trigonal Ga2AlAs3 [P3m1], (0001) plane strained biaxially by -2.25% by GFN1-xTB (tight binding) → volume 22.5 Å³/atom
rhombohedral HgAsSe2 [R-3m] by PET-OMat-S (machine-learned potential) → volume 23.9 Å³/atom
hexagonal ordered TiTe0.25S0.75 [P-6m2] by MACE-MPA-0 (machine-learned potential) → volume 16.2 Å³/atom
orthorhombic PtCu3Al8 [C222], (001) plane strained biaxially by -1.5% by EAM (force field) → volume 15.9 Å³/atom
orthorhombic ordered Cd0.5Zn0.5S [Ima2], (100) plane strained biaxially by -3% by Stillinger-Weber (force field) → volume 21.4 Å³/atom
Ca2BiTaO6 [I4/m] by PBE → volume 14.5 Å³/atom
tetragonal YAl2InN4 [I-4m2] by MACE-MPA-0 (machine-learned potential) → volume 11.5 Å³/atom
orthorhombic TaVS5 [Pmm2] by LDA → volume 22.8 Å³/atom
trigonal Cd3SeTe2 [P3m1], P3m1-ordered, unlike-pair fraction 33% by PBEsol → volume 31.9 Å³/atom
LaScAl2O6 [Imm2], at 4.5 GPa by PBEsol → volume 10.0 Å³/atom
Li2SrTaNbSe7 [Cmmm] by PBEsol → volume 22.4 Å³/atom
tetragonal Zn3S2Se [I-4m2], (001) plane strained biaxially by -1% by PET-OMAD-S (machine-learned potential) → volume 20.1 Å³/atom
tetragonal ordered Ga0.5Al0.5P [P-4m2] by LAK → volume 20.9 Å³/atom
trigonal Ba2TiVS6 [P-3m1], (0001) plane strained biaxially by +2% by PBE → volume 23.3 Å³/atom
rhombohedral CoO [R-3m] by PBEsol → volume 8.8 Å³/atom; vs observed: CoO (Fm-3m): volume 9.71 Å³/atom (diffraction)
ScAl [Fd-3m] by PBEsol → volume 19.0 Å³/atom
hexagonal Ba3WV2O9 [P6_3/mmc] by PBE+U → volume 14.0 Å³/atom
tetragonal ZrSiO4 [I4_1md] by LDA → volume 10.1 Å³/atom; vs observed: ZrSiO4 (I41/amd): volume 10.95 Å³/atom (diffraction)
Sc3YBN5 [R3m] by PBE → volume 10.9 Å³/atom
β-Ge3N4 [P6_3/m], (0001) plane strained biaxially by +1.5% by PBEsol → volume 12.7 Å³/atom
hexagonal MoC [P6_3/mmc] by PET-OMat-S (machine-learned potential) → volume 10.5 Å³/atom
orthorhombic Ba2PbO4 [Pbam] by r²SCAN+D3(BJ) → volume 17.7 Å³/atom; vs observed: Ba2PbO4 (I4/mmm): volume 17.44 Å³/atom (diffraction)
trigonal Au5CuSn6 [P-3m1] by r2SCAN → volume 22.2 Å³/atom
trigonal Al2GaNP2 [P3m1] by PBEsol → volume 17.2 Å³/atom